Simulation summary

r²SCAN run on In2Ga3AlSb6 [Pm], Si substituting for Al, 1 in 4 finished: a-axis length = 7.724 Å, cell length b = 4.436 Å, unit-cell parameter c = 10.88 Å, mean distance between the dopant and its 4 nearest neighbours = 2.631 Å, relative change in volume per atom = 0.407 %
HSE run on Cd2SrK2O4 [C2/m, monoclinic] finished: a-axis length = 12.64 Å, cell length b = 3.740 Å, unit-cell parameter c = 9.057 Å
r²SCAN run on Nb7Mn6 [R-3m] finished: a-axis length = 5.094 Å, unit-cell parameter c = 26.75 Å, calculated density = 8.120 g/cm^3, mean distance to the closest neighbouring atom = 2.577 Å, minimum atomic pair distance r_min = 2.470 Å
r2SCAN+D3(BJ) run on rhombohedral InSe finished: a-axis length = 4.021 Å, unit-cell parameter c = 25.42 Å [experimental value: a = 4.002, c = 24.961 Å (gamma polytype, rhombohedral, X-ray diffraction)]